Within r²SCAN+rVV10, Pb3Te2At2 (space group C2/m) is found to have an avg. Bader charge (Pb) of 0.79 e, an avg. Bader charge (Te) of -0.73 e and an avg. Bader charge (At) of -0.45 e. CoZnHgF$_6$ (space group P-31c) was studied in r²SCAN+U shifted to the HSE06 gap, where its calculated offset of the absorption onset above the band gap equals 1.21 eV, its optical absorption edge at 10 μm⁻¹ (direct transitions only) equals 4.99 eV, its direct-transition absorption coefficient α(589 nm) equals 0.00 per μm and its ideal solar conversion efficiency of a 0.5 micron thick PV cell without phonon-assisted absorption equals 2.6 %. Within DFT-r2SCAN, AlMnFe$_2$ (space group P4/mmm) is found to have a magnetic moment per atom of 1.0 Bohr magnetons per atom. Experimentally, AlMnFe2 (Fm-3m) has a saturation moment per atom of 0.395 μB (magnetization). Al$_3$Pd$_2$RhZr$_3$ (space group P-62m) was studied in DFT-r2SCAN, where its avg. Bader charge (Zr) equals 1.62 e, its avg. Bader charge (Rh) equals -3.43 e, its avg. Bader charge (Pd) equals -2.50 e and its avg. Bader charge (Al) equals 1.19 e. Within DFT-r2SCAN, Ga$_2$Au$_4$Mg$_2$Ba$_3$ (space group P-3m1) is found to have a wavelength of the reflectance dip of 690 nm and a R$_{min}$ at the reflectivity dip of 61 %. Within r²SCAN+rVV10, Hf$_2$CrNa$_2$Te$_6$ (space group C2/m) is found to have a ρ × λ (worst axis) of 687 ×10⁻¹⁶ Ω m² and a current spin polarisation P of 15 %. Within DFT-r2SCAN, Li2Ac3OsO9 (space group P-3m1) is found to have an avg. Bader charge (Li) of 0.89 e, an avg. Bader charge (Ac) of 2.27 e, an avg. Bader charge (Os) of 2.66 e and an avg. Bader charge (O) of -1.25 e. Cd$_2$RuH$_6$ (space group Fm-3m) was studied in r²SCAN with spin–orbit coupling, where its valence-band spin-splitting energy equals 0.00 meV, its valence-band linear Rashba/Dresselhaus spin-splitting coefficient equals 0.00 eV Å, its conduction-band spin splitting Δ$_c$ equals 0.00 meV and its conduction-band spin-splitting constant α equals 0.00 eV Å. Ba3Cu2Ga3 (space group C2/m) was studied in DFT-r2SCAN, where its elastic constant C$_{46}$ equals -3.0 GPa. Within DFT-r2SCAN, Ag3Fe(CN)6 (space group P-31m) is found to have a magnetic moment per atom of 0.1 Bohr magnetons per atom. InCdF$_5$ (space group C2/c) was studied in r²SCAN shifted to the HSE06 gap, where its static refractive index n(0) equals 1.47, its electronic part of the relative permittivity (ε$_{el}$) equals 2.17, its refractive index at a wavelength of 589 nm equals 1.48, its birefringence Δn at long wavelengths equals 0.016, its double refraction for 589 nm light equals 0.017 and its Abbe number (ν$_d$) equals 66. Within DFT-r2SCAN, VNbCAs (space group P-3m1) is found to have a calculated energy gap of 0.0 eV. CuZnO$_3$H$_3$Cl (space group P2$_1$/m) was studied in r²SCAN+rVV10, where its bulk modulus equals 46 GPa. Within r²SCAN+U, PuPdBa$_2$O$_6$ (space group R-3) is found to have an avg. Bader charge (Ba) of 1.59 e, an avg. Bader charge (Pd) of 1.47 e, an avg. Bader charge (Pu) of 2.38 e and an avg. Bader charge (O) of -1.17 e. ZnCu$_2$Y (space group Pnma) was studied in DFT-r2SCAN, where its ħω_p (intraband, unscreened) equals 4.24 eV, its smallest principal Drude plasma energy ħω_p equals 2.61 eV, its lowest plasmon excitation energy equals 13.08 eV, its plasmonic FOM (−Re ε/Im ε) at 633 nm equals 0.30, its percentage of solar radiation absorbed by an opaque slab equals 36 % and its fraction of daylight transmitted by a 10-nm-thick film equals 26 %. CsSrP (space group P4/nmm) was studied in r²SCAN with spin–orbit coupling, where its valence-band spin-splitting energy equals 0.00 meV, its valence-band linear Rashba/Dresselhaus spin-splitting coefficient equals 0.00 eV Å, its conduction-band spin splitting Δ$_c$ equals 0.00 meV and its conduction-band spin-splitting constant α equals 0.00 eV Å. ScPd8Ga2 (space group C2/m) was studied in DFT-r2SCAN, where its imaginary part of the dielectric constant due to interband transitions at 3 eV equals 13 and its imaginary part of the dielectric constant due to interband transitions at 5 eV equals 6.6. Within r²SCAN shifted to the HSE06 gap with spin–orbit coupling, La$_2$GeTe (space group R3m) is found to have a calculated offset of the absorption onset above the band gap of 0.00 eV, an optical absorption edge at 10 μm⁻¹ (direct transitions only) of 0.91 eV, a direct-transition absorption coefficient α(589 nm) of 25 per μm and an ideal solar conversion efficiency of a 0.5 micron thick PV cell without phonon-assisted absorption of 3.0 %. Within DFT-r2SCAN, AlTa6C3S6 (space group C2/m) is found to have an imaginary part of the dielectric constant due to interband transitions at 0.5 eV of 34, an imaginary part of the dielectric constant due to interband transitions at 0.75 eV of 24, an imaginary part of the dielectric constant due to interband transitions at 1 eV of 15, an imaginary part of the dielectric constant due to interband transitions at 1.25 eV of 9.3, an imaginary part of the dielectric constant due to interband transitions at 1.5 eV of 5.3 and an imaginary part of the dielectric constant due to interband transitions at 2 eV of 5.8. IrSc$_3$Ge$_3$ (space group Pnma) was studied in DFT-r2SCAN, where its avg. Bader charge (Sc) equals 1.52 e, its avg. Bader charge (Ir) equals -1.56 e and its avg. Bader charge (Ge) equals -1.00 e. Within DFT-r2SCAN, Nb$_5$Si$_3$N (space group P6$_3$/mcm) is found to have a ΔH$_f$ of -0.9 eV/atom. AlAg$_5$Sc$_6$ (space group Cmmm) was studied in DFT-r2SCAN, where its aluminum electric field gradient (V$_{zz}$) equals 0.30 ×10²¹ V/m², its asymmetry parameter η of the Al EFG tensor equals 0.18, its Al NQCC (absolute value) equals 1.05 MHz and its highest Al NQR frequency equals 0.313 MHz. UCs$_2$I$_4$Cl$_2$ (space group C2/m) was studied in r²SCAN+U, where its shortest U–Cl bond length equals 2.58 Å, its shortest U–I bond length equals 3.05 Å and its shortest Cs–Cl bond length equals 3.66 Å. InMgLa$_2$ (space group Pmmm) was studied in DFT-r2SCAN, where its mean La Bader volume equals 28.9 Å^3, its mean Mg Bader volume equals 27.7 Å^3 and its mean In Bader volume equals 37.9 Å^3.